Computed values

LuCoC (P4_2/mmc)
functional: HSE
remark: doubtful
volume: 14.9 Å³ per atom

ZrTi2GeO8 (I-4)
functional: HSE
density: 5.394 g/cm³
mean distance to the nearest neighbour: 1.852 Å
lattice constant a: 4.832 Å
mean distance from the Ti site to its first shell of neighbours: 2.016 Å

ScAgSeTe (R-3m)
functional: GGA-PBEsol
volume: 23.8 Å³ per atom

ordered Nb3Al0.5Ga0.5 (Pm-3)
functional: HSE03
volume: 17.1 Å³ per atom

lanthanum chromate(V) (I4_1/a)
functional: GGA-PBEsol
density of states within about 0.4 eV of the Fermi level: 0.395 states/eV per atom
spin polarisation near the Fermi level: 95.99 %
shear modulus (Hill average): 43.26 GPa
Young's modulus (Hill average): 117.3 GPa
highest zone-centre vibration of the computed cell: 821.3 cm⁻¹
largest spin moment on one atom: 0.775 μB

Nb2RuNiSn2 (I-42d)
functional: r2SCAN+rVV10
energy of formation: -0.36 eV per atom

MgZnO2 (I41/amd), at 7.5 GPa
functional: rigid-ion Morse (force field)
volume: 8.9 Å³ per atom

ordered TaSi0.5Ge1.5 (P3m1)
functional: PET-MAD-S 1.6 (machine-learned potential)
remark: doubtful: it relaxed to a cell whose proportions differ from the given one's by over 8%
energy of formation: 0.73 eV per atom

Na2TlPO4 (Imm2)
functional: HSE
calculated smallest direct gap: 4.657 eV

ScMgLa2 (Pmm2)
functional: MS0
volume: 29.5 Å³ per atom

Hg2GeTe4 (I-42m)
functional: GGA-PBEsol
volume: 33.4 Å³ per atom

Sc2InYN4 (P2/m)
functional: r²SCAN
shear modulus (Hill average): 128.1 GPa
Young's modulus (Hill average): 314.1 GPa
Poisson's ratio (Hill average): 0.226
longitudinal speed of sound in a polycrystal: 7.918 km/s
transverse speed of sound in a polycrystal: 4.712 km/s

ordered GaTe0.125Se0.875 (P3m1), uniaxial [11-20] strain of -0.75%
functional: PET-MAD-S 1.6+D3(BJ) (machine-learned potential)
lowest optical phonon at the zone centre (negative if imaginary): 11.96 cm⁻¹

W5Mo4 (I4/mmm), at 2.5 gigapascals
functional: GGA-PBEsol
remark: without LO-TO splitting
top optical phonon: 255 cm⁻¹

CaLa2VO6 (R-3)
functional: MACE-MPA-0 (machine-learned potential)
remark: without LO-TO splitting
top optical phonon: 658 cm⁻¹

Na2PdC2 (P-3m1), -3.6% [0001] uniaxial strain, lateral dimensions fixed
functional: HSE
calculated smallest direct gap: 1.491 eV
energy relative to the unstrained cell: 29.08 meV/atom
uniaxial stress, positive in tension: -15.22 GPa
measured: unstrained Na2PdC2 (P-3m1): smallest direct gap = 2.09 eV (powder, diffuse reflectance)

V3Co2Ir (C2/m)
functional: LDA
density of states within about 0.2 eV of the Fermi level: 1.152 states/eV per atom

Ra2MgF6 (I4/mmm)
functional: PET-MAD-S 1.6 (machine-learned potential)
energy of formation: -4.06 eV per atom

HfScCu (I4mm)
functional: GGA-PBEsol
elastic Debye temperature: 279.6 K

IrNi5 (Cmmm), -2.25% biaxial strain in the (010) plane, other dimensions held
functional: r2SCAN+rVV10
net moment: 0.76 μB per atom

Rb2LiInF6 (Fm-3m)
functional: r²SCAN
lowest optical phonon at the zone centre (negative if imaginary): 98.68 cm⁻¹
mean electronic relative permittivity: 2.199
long-wavelength refractive index (mean over directions): 1.483
birefringence (extraordinary less ordinary index): 0.000

Eu2FeH6 (Fm-3m)
functional: N12
largest spin moment on one atom: 6.659 μB

orthorhombic ZnSiN2 (Pna21), -1% biaxial strain in the (001) plane
functional: HISS
calculated smallest direct gap: 6.156 eV

Ba2Sb (I4/mmm), uniaxial [110] strain of -0.5%
functional: PET-OMat-S (machine-learned potential)
volume: 44.2 Å³ per atom